DFT results

At the PBE level, Ge2Se3S [P1] (remark: doubtful) shows a hole mass (harmonic mean over directions) of 3.088 m_e.
At the r2SCAN+rVV10 level, monoclinic palladium tantalum niobium sulfide PdTaNbS6 [#8] shows a density of states within about 0.2 eV of the Fermi level of 0.136 states/eV per atom.
According to WC, monoclinic ordered Zr0.5Ti0.5O2(001) surface [#13] (7.6 Å thick film) has a computed smallest direct gap of 2.413 eV. In the lab, bulk Zr0.5Ti0.5O2 (alloy, Pbcn) shows a band gap of 3.65 eV (diffuse reflectance at room temperature).
According to r2SCAN, tetragonal silver tungsten oxide Ag4WO4(110) surface [#139] (9.9 Å thick film) has an ionization potential of 4.91 eV.
According to rev-vdW-DF2, a sheet of rhombohedral TlGaSeTe [#160] (number of layers: 2) (remark: doubtful) has an ionization potential of 4.48 eV.
At the PBE level, tetragonal cadmium zinc telluride Cd2ZnTe3(100) surface [#119] (6.9 Å thick film) shows a mean distance to the nearest neighbour of 2.740 Å, a distance between the film's outermost nuclei of 5.051 Å and a shortest distance between two atoms of 2.636 Å.
According to PBEsol, tetragonal rubidium zirconium iron arsenide RbZrFeAs2 [#119] has an elastic constant C13 of 15.59 GPa, an elastic constant C33 of 40.23 GPa, an elastic constant C44 of 16.12 GPa and a largest spin moment on one atom of 2.727 μB.
At the PBEsol level, the (001) surface of TiRu2 [I41/amd] (17.6 Å film) shows a mean distance to the nearest neighbour of 2.616 Å, a distance between the film's outermost nuclei of 15.61 Å and a shortest distance between two atoms of 2.570 Å.
According to PBEsol, a (001) film of lead selenide PbSe (~9 Å thick, outermost Pb replaced by Ge) has a computed smallest direct gap of 0.605 eV.
According to PBEsol, a neutral Cu vacancy (10-fold site) in KCu3S2 [C2/m] (36-atom cell) has a mean outward shift of the defect site's first shell of neighbours of -0.070 Å and a largest shift of a host atom of 0.457 Å.
At the PBE+D3(BJ) level, Fe substituting for Mo in WMoS2Se2 [P3m1] (1 in 4) shows a net spin moment of the cell of 2 μB and a largest spin moment on one atom of 1.780 μB.
According to PBEsol, HfNiSi2 [Pmn21] has an energy of formation of -0.66 eV per atom.
According to vdW-DF-cx, a substitutional indium impurity at the silicon site (InSi) in orthorhombic ordered Sn0.5Si0.5O2 [#65] (1 out of 4) (remark: doubtful) has a net spin moment of the cell of 0.068 μB and a largest spin moment on one atom of 0.009 μB.
According to PBE+D3(BJ), a neutral indium-site vacancy (VIn) (site 1 of 2) in hexagonal indium sulfide InS [#187] (biaxially strained by +3% in the (0001) plane, cell of 32 atoms) (remark: doubtful: the moment doesn't fit the electron count, so bands are partly filled on this k-mesh) has a net spin moment of the cell of 0.765 μB and a largest spin moment on one atom of 0.059 μB.
According to PBE, Re2MoO9 [Cmmm] has a density of 5.621 g/cm³, a mean distance to the nearest neighbour of 1.896 Å, a lattice constant a of 7.397 Å, a lattice constant b of 12.88 Å, a lattice constant c of 3.798 Å and a mean distance from Re to its 6 nearest neighbours of 1.898 Å.
At the PBEsol level, orthorhombic Ti-Mo-Co compound TiMoCo [#46] shows a lattice constant a of 4.797 Å, a lattice constant b of 5.843 Å, a lattice constant c of 5.874 Å, a density of 8.180 g/cm³, a mean distance to the nearest neighbour of 2.470 Å and a shortest distance between two atoms of 2.398 Å.
According to LAK, a substitutional lead impurity at the indium site (PbIn) (site 2 of 3) in monoclinic ordered In0.6Al0.4As0.2Sb0.8 [#8] (1 out of 9) (remark: doubtful: it includes the strain energy of another functional's geometry) has a substitution energy of 1.15 eV.
According to PBE+D3(BJ), monoclinic hafnium chloride HfCl4 [#13] has a mean distance from Hf to its 6 nearest neighbours of 2.485 Å.
According to r2SCAN, C16 Zr2Fe(101) surface (4.2 Å thick film) has a mean distance to the nearest neighbour of 2.437 Å, a distance between the film's outermost nuclei of 2.631 Å and a shortest distance between two atoms of 2.380 Å.
According to HSE03, a sheet of rhombohedral C [#166] (1L nanosheet) (remark: doubtful) has a work function of 4.29 eV. Experiment gives C (graphene monolayer, P63/mmc) a work function of 4.4 eV (monolayer, UPS).
According to PBEsol, hexagonal CdSe(10-10) surface (15.2 Å thick film) has a computed smallest direct gap of 0.948 eV. Measurements on bulk CdSe (α, P63mc) find a band gap of 1.74 eV (298 K).
At the PBEsol level, a neutral As-on-P antisite in Ga2Al2PAs3 [P1] (32-atom cell) shows a mean outward shift of the defect site's first shell of neighbours of 0.068 Å and a largest shift of a host atom of 0.072 Å.
At the r2SCAN level, hexagonal delafossite ScCuO2(11-20) surface (8.0 Å thick film) shows a surface energy of 1.23 J/m².
At the PET-OMat-S (machine-learned potential) level, tetragonal ordered Sr0.5Ba0.5H2(101) surface [#123] (3.5 Å thick film) shows a surface energy of 0.30 J/m².
At the r2SCAN level, orthorhombic MoReS2Te2(110) surface [#44] (10.2 Å thick film) shows an electron affinity of 4.47 eV.
According to PBE, rhombohedral Zr2CN(10-10) surface [#166] (5.6 Å thick film) (remark: doubtful: it includes the strain energy of another functional's geometry) has a surface energy of 3.20 J/m².
At the r2SCAN level, a substitutional antimony impurity at the arsenic site (SbAs) (next to 3 As, 2 Hf and 3 Mo) in monoclinic hafnium molybdenum arsenide HfMoAs4 [#8] (1 out of 24) shows a substitution energy of 0.54 eV.
According to PBE+D3(BJ), a neutral sulfur-site vacancy (VS) in orthorhombic CuBiSCl2 [#63] (30-atom supercell) has a largest shift of a host atom of 0.880 Å.
At the PBEsol level, the (010) surface of GeSi4C [Cm] (5.4 Å film) shows a mean distance to the nearest neighbour of 2.041 Å, a distance between the film's outermost nuclei of 4.463 Å and a shortest distance between two atoms of 1.808 Å.
According to LDA, a sheet of monoclinic zirconium titanium selenide Zr2TiSe6 [#12] (1L nanosheet) (remark: doubtful: the gap is so narrow that the bands may be crossed or inverted) has a computed smallest direct gap of 0.130 eV.
At the PBE level, a substitutional tantalum impurity at the titanium site (TaTi) in orthorhombic TiSi2O6 [#21] (1 out of 4) shows a net spin moment of the cell of 1 μB and a largest spin moment on one atom of 0.578 μB.
According to LDA, a neutral P-on-In antisite in zinc-blende InP [F-43m] (32-atom cell, P-rich) has a defect formation energy of 1.87 eV.